With DFT (PBE), we obtain for K2SO4 (Pnma) a bulk modulus B_0 of 26 GPa.
Calculations on high-temperature Ru₂Ge₃ with rVV10 yield a V/N of 16.1 Å³ per atom. In the lab, it shows a volume of 14.76 Å³/atom (diffraction).
With r2SCAN meta-GGA, we obtain for half-Heusler LaPdBi an energy of cohesion of 4.54 eV atom⁻¹.
Calculations on KH3Se2O6 (Pbcn) with HSE06 hybrid DFT yield a calculated electronic band gap of 6.44 eV. Measurements on it find an optical gap of 4.88 eV (single crystal, 293 K, optical absorption edge).
Calculations on orthorhombic GdSi (#62) with DFT (PBEsol) (remark: in its own antiferromagnetic order) yield a net spin moment of 0.00 μB/atom. Experiment gives it a saturation moment per atom of 3.65 μB (single crystal, in a saturating field, 4.2 K, pulsed-field magnetization up to 40 T).
With HSEsol, we obtain for η′-Cu₆Sn₅ a unit cell dimension a of 10.931 Å, a unit-cell parameter b of 7.206 Å, a c-axis lattice parameter of 9.772 Å and a unit cell parameter beta of 98.79 degrees. Measurements on Cu6Sn5 (C2/c) find a = 11.022, b = 7.282, c = 9.827 Å (on the paper's own axes).
With PBE0, we obtain for D024 HfPd₃ (#194) a V/N of 15.8 Å³ per atom. When HfPd3 (P63/mmc) is measured, the volume is 15.57 Å³/atom (diffraction).
Calculations on rock-salt CaS (#225) with r2SCAN-L yield a calculated electronic band gap of 2.66 eV. Measurements on it find a band gap of 4.43 eV (roughly, an indirect gap between Γ and X, at an unstated temperature).